Within DFT (PBEsol), ordered Ga0.5Al0.5N (P3m1, trigonal) (P3m1-ordered, unlike-pair fraction 17%) is found to have an average volume per atom of 10.9 Å³ per atom.
Within PBE+D3, lithium persulfide (LiS) (P-62m, hexagonal) is found to have an average volume per atom of 16.2 Å³ per atom.
Within PET-OMat-S (machine-learned potential), Ge7 Sn5 (C2, monoclinic) is found to have an average volume per atom of 25.8 Å³ per atom.
γ-TaNO was studied in r2SCAN meta-GGA, where its average volume per atom equals 13.5 Å³ per atom. Measurements on it find a volume of 13.51 Å³/atom (diffraction).
Within DFT (PBE), Bi1 Cr2 O6 Y1 (R3, rhombohedral) (+1.2% isotropic strain within the (0001) plane) is found to have an average volume per atom of 12.8 Å³ per atom.
Hf1 O4 Sn1 (P-4m2, tetragonal) was studied in PET-OMat-S (machine-learned potential), where its average volume per atom equals 11.7 Å³ per atom.
Zr7N4O8 (P-1) was studied in DFT (PBEsol), where its average volume per atom equals 12.1 Å³ per atom.
Within DFT (PBE), ordered In0.25Ga0.75Sb (P-43m, cubic) (-0.75% isotropic strain within the (111) plane) is found to have an average volume per atom of 31.1 Å³ per atom.
ordered Mg0.375Zn0.625O (Pm, monoclinic) (uniaxial strain ∥ [001]: +1%) was studied in rigid-ion Morse (force field), where its average volume per atom equals 11.8 Å³ per atom.
Within r2SCAN meta-GGA, Ag1 Cl4 Cu3 (P-43m, cubic) is found to have an average volume per atom of 20.9 Å³ per atom.
Within DFT (PBEsol), high-pressure hexagonal lithium carbonate is found to have an average volume per atom of 8.0 Å³ per atom. When Li2CO3 (C2/c) is measured, the volume is 9.74 Å³/atom (diffraction).
magnesium indium oxide (MgIn2O4) (I4/mmm, tetragonal) was studied in r2SCAN meta-GGA, where its average volume per atom equals 11.5 Å³ per atom.
Within PBE+U, Ag1 F4 Fe1 (Cmmm, orthorhombic) (uniaxial strain ∥ [100]: -1%) is found to have an average volume per atom of 15.1 Å³ per atom.
Cu1 I1 Lu1 P1 (P3m1, trigonal) was studied in PET-OMat-S+D3(BJ) (machine-learned potential), where its average volume per atom equals 25.1 Å³ per atom.
Within DFT (PBE), Au1 K1 Li2 O2 (I4mm, tetragonal) (uniaxial strain ∥ [110]: +1%) is found to have an average volume per atom of 15.0 Å³ per atom.
Within DFT (PBE), indium monotelluride (InTe) (I4/mcm, tetragonal) is found to have an average volume per atom of 33.7 Å³ per atom. Experimentally, InTe (Fm-3m) has a volume of 29.22 Å³/atom (diffraction).
Mo3 Re1 S8 (P-6m2, hexagonal) (uniaxial strain ∥ [11-20]: +1%) was studied in GFN1-xTB (tight binding), where its average volume per atom equals 17.8 Å³ per atom.
Within DFT (PBEsol), PtCoAl2 (P4/mmm) is found to have an average volume per atom of 12.8 Å³ per atom.
B1 In1 P2 (R3m, rhombohedral) was studied in PET-OMat-S (machine-learned potential), where its average volume per atom equals 18.3 Å³ per atom.
Within DFT (PBE), Pb6 S2 Se3 Te1 (Cm, monoclinic) is found to have an average volume per atom of 31.0 Å³ per atom.
Within DFT (PBEsol), Au1 Na1 O1 (Cmme, orthorhombic) is found to have an average volume per atom of 18.4 Å³ per atom.
Ag (Im-3m) was studied in DFT (PBE), where its average volume per atom equals 17.9 Å³ per atom. As measured, Ag (Fm-3m) has a volume of 17.05 Å³/atom (293 K, diffraction).
Al2AsP (P-4m2) (-1% uniaxial strain along [110]) was studied in GFN1-xTB (tight binding), where its average volume per atom equals 21.4 Å³ per atom.
Within DFT (PBEsol), ordered Sn0.5Ge0.5 (Imm2, orthorhombic) (uniaxial strain ∥ [010]: -1%) is found to have an average volume per atom of 28.4 Å³ per atom.
Within PET-OMat-S (machine-learned potential), Ge7 Pb5 (C2, monoclinic) (remark: doubtful: it relaxed to a cell whose proportions differ from the given one's by over 8%) is found to have an average volume per atom of 26.7 Å³ per atom.
Ge1 Ti1 (F-43m, cubic) was studied in DFT (PBEsol), where its average volume per atom equals 23.9 Å³ per atom.
Se (C2/m) (at 2 GPa) was studied in PBE+D3, where its average volume per atom equals 21.9 Å³ per atom. As measured, Se (P21/c) at ambient pressure has a volume of 30.28 Å³/atom (diffraction).
Within SevenNet-l3i5 (machine-learned potential), Mg1 Pt1 (P213, cubic) (-0.5% isotropic strain within the (001) plane) is found to have an average volume per atom of 16.5 Å³ per atom.
O6 Pb1 Ru2 Sr1 (Amm2, orthorhombic) (+2.4% isotropic strain within the (001) plane) was studied in DFT (PBEsol), where its average volume per atom equals 12.3 Å³ per atom.
Within PET-OMat-S (machine-learned potential), KCu2NbSe4 (Ama2) (at 2 GPa) is found to have an average volume per atom of 24.7 Å³ per atom. Measurements on KCu2NbSe4 (Ama2) at ambient pressure find a volume of 25.42 Å³/atom (diffraction).
Br4 Cd3 F2 (I4/mmm, tetragonal) (+2.4% isotropic strain within the (001) plane) was studied in SevenNet-0 (machine-learned potential), where its average volume per atom equals 32.7 Å³ per atom.
Within DFT (PBEsol), FePd2Pt (Pmmm) (-1.6% uniaxial strain along [010]) is found to have an average volume per atom of 14.0 Å³ per atom.